Simulation summary

GGA-PBE run on rhombohedral ScAuF4 (R-3m) finished: density = 6.270 g cm⁻³, mean nearest-neighbour distance = 2.183 angstrom, cell length a = 3.767 angstrom, c-axis length = 20.56 angstrom, ⟨d_NN⟩ (Au site, 8-fold coordination) = 2.685 angstrom
r2SCAN meta-GGA run on tetragonal Pt5InAs (P4/mmm) finished: density of states N(E) averaged over approximately E_F ± 0.2 eV = 0.160 states/eV per atom
PET-OMat-S (machine-learned potential) run on monoclinic RbGeBrI2 (Cm), uniaxial [001] strain of +3.6% finished: E_strained − E_unstrained = 1.617 meV/atom, applied uniaxial stress (σ > 0 for tension) = 0.298 GPa
PBE+D3(BJ) run on wurtzite zinc telluride (P63mc) finished: C33 = 94.84 GPa, C44 = 18.39 GPa, isotropic Poisson ratio (VRH) = 0.305, longitudinal acoustic velocity (polycrystalline average) = 3.764 km s⁻¹, S-wave velocity of the polycrystalline material = 1.992 km s⁻¹, Debye temperature derived from elastic moduli = 217.0 K; vs measured: ZnTe (F-43m): Poisson's ratio 0.3, longitudinal speed of sound 3.8 km/s (298 K), Debye temperature 225 K (from low-temperature elastic constants, on a single crystal)